Simulation summary

DFT-LDA gives Cd1 Ge1 P2 [R3m] (+3% biaxial strain in the (0001) plane, other dimensions held) (remark: doubtful) an average vF of 3.526 10⁵ m/s.
LAK gives N2 Ti1 Zr1 [P-6m2] (remark: doubtful) an average vF of 4.013 10⁵ m/s.
DFT (PBE) gives B2 TiFe (at 2 GPa) an average vF of 4.274 10⁵ m/s, a direction-averaged ωp of 3.681 eV and an orientationally averaged ρλ figure of merit of 20.27 10⁻¹⁶ Ω m².
DFT (PBEsol) predicts that Al2 Ge1 [P-3m1] (remark: doubtful) has an average vF of 13.47 10⁵ m/s.
TPSS predicts that AuCu3-type LaBi₃ (remark: doubtful) has an average vF of 8.123 10⁵ m/s.
DFT (PBEsol) gives L10 NiCu an average vF of 2.942 10⁵ m/s.
DFT (PBEsol) predicts that FeCo2Si [Fm-3m] (+0.5% biaxial strain in the (001) plane) has an average vF of 2.660 10⁵ m/s, a maximum site-projected spin moment of 2.672 μ_B, an E_strained − E_unstrained of 0.273 meV/atom and a mean biaxial stress (tension positive) of 1.052 GPa. In the lab, unstrained FeCo2Si (L2_1 full Heusler, Fm-3m) shows an ordered moment of 2.6 μB (for Fe, 300 K, XMCD at L2).
TPSS gives Au1 Cd1 [P-6m2] (remark: doubtful) an average vF of 11.75 10⁵ m/s.
r²SCAN+D3(BJ) predicts that Cu3 Pb1 [P-6m2] (remark: doubtful) has an average vF of 8.433 10⁵ m/s.
DFT (PBEsol) gives Al3 Hg1 [P-6m2] (remark: doubtful) an average vF of 10.68 10⁵ m/s.
r2SCAN meta-GGA predicts that Co1 O1 Pd1 S1 [R3m] (+2.4% uniaxial strain along [0001]) has an average vF of 3.624 10⁵ m/s.
LAK gives Bi [Pm-3m] (at 10 GPa) an average vF of 18.58 10⁵ m/s.
DFT (PBE) predicts that Mo1 N2 Ta1 [P4/mmm] (on the lattice of TaNbN2) (remark: doubtful) has an average vF of 5.493 10⁵ m/s.
DFT (PBEsol) predicts that Mg1 P2 Ru1 [R3m] has an average vF of 3.468 10⁵ m/s.
DFT (PBE) predicts that Hf1 N1 [P6₃/mmc] (+1.2% uniaxial strain along [0001]) (remark: doubtful) has an average vF of 5.044 10⁵ m/s.
r²SCAN+rVV10 predicts that InGaNAs [P3m1] (remark: doubtful) has an average vF of 3.596 10⁵ m/s.